First-principles data

When the (01-15) CsNO3 surface (R3m, no. 160) is calculated with r²SCAN+rVV10, the E_surf is 0.2 J m⁻².
We ran r2SCAN on Hf6TiN8 (P-1, no. 2) and found that its magnetization M is 0.0 Bohr magnetons per atom.
When Ac2O2Te (P-3m1) is calculated with r2SCAN, the magnetization M is 0.0 Bohr magnetons per atom.
When Cu2Ti3Ta2O13 (C2/c, no. 15) is calculated with r²SCAN+U, the shear modulus is 81 GPa and the Young's modulus E is 212 GPa.
We ran r2SCAN on the (10-1) surface of LiNiSn (P21/m) (no spin) and found that its WF is 4.1 eV.
We ran HSE06 on Cs3RbTlAl3S8 (P-1, no. 2) and found that its calculated E_g (direct) is 2.69 eV and its calculated band gap with SOC is 2.67 eV.
When KCuCO3 (Ibca, no. 73) is calculated with r2SCAN, the ΔH_f is -1.5 eV atom⁻¹.
When LiZr3Al2N (Fd-3m, no. 227) is calculated with r2SCAN, the calculated bandgap energy is 0.0 eV.
We ran PBEsol on VMoAl3Si (Pc, no. 7) and found that its bulk elastic modulus is 153 GPa.
We ran r2SCAN on stishovite (SiO2) (P4_2/mnm, no. 136) (remark: without LO-TO splitting) and found that its highest Γ-point phonon frequency is 956 cm^-1. In experiments on SiO2 (P42/mnm), the highest zone-centre phonon is 966.2 cm⁻¹ (Raman).
We ran r2SCAN on OsAl (Pm-3m) and found that its theoretical density is 13.40 g/cm³, its E_hull (compound itself excluded from the hull) is 30 meV atom⁻¹, its E_coh is 6.30 eV atom⁻¹ and its density of states at the Fermi energy is 0.62 per eV per atom. Measurements on OsAl (Pm-3m) find a density of 13.288 g/cm³ (X-ray).
We ran r2SCAN on the (001) Tm2O2Te surface (I4/mmm, no. 139) (alternate slab termination) (remark: may be polar) and found that its E_surf is 1.7 J m⁻².
We ran r2SCAN on Yb6Cu23 (Fm-3m, no. 225) and found that its shear modulus is 38 GPa and its Young's modulus E is 100 GPa.
We ran r2SCAN on Mg2OTe (Pmmn, no. 59) and found that its ΔH_f is -1.9 eV atom⁻¹.
We ran r²SCAN+rVV10 on Zr2O2SeS (P4/nmm, no. 129) and found that its calculated bandgap energy is 1.0 eV.
When the (02-21) Mg2CuZn3 surface (R-3m, no. 166) is calculated with r2SCAN, the WF is 4.2 eV.